## cubic CaGeO₃ perovskite in Pm-3m
rigid-ion Morse (force field) results
compression modulus: 215 GPa
experiment: CaGeO3 (Pnma): bulk modulus 194.6 GPa (ultrasonic interferometry with synchrotron X-rays)

## CaZn3Ga in I4mm
MACE-MPA-0 (machine-learned potential) results
compression modulus: 48 GPa

## MnRe5Cd2Ge4 in Cmmm
MACE-MPA-0 (machine-learned potential) results
remark: not the ground state
compression modulus: 136 GPa

## CoPd₁₂Rh₂ in C2/m
SevenNet-0 (machine-learned potential) results
compression modulus: 170 GPa

## CoGe₂Zr₂ in C2/m
SevenNet-l3i5 (machine-learned potential) results
compression modulus: 142 GPa

## V2W in Fd-3m
PET-OMat-S (machine-learned potential) results
compression modulus: 225 GPa

## As₄CdGeIn₂ in I-42m
MACE-MPA-0+D3(BJ) (machine-learned potential) results
compression modulus: 59 GPa

## Mo₃S₉SeW₂ in Cm
rVV10 results
compression modulus: 57 GPa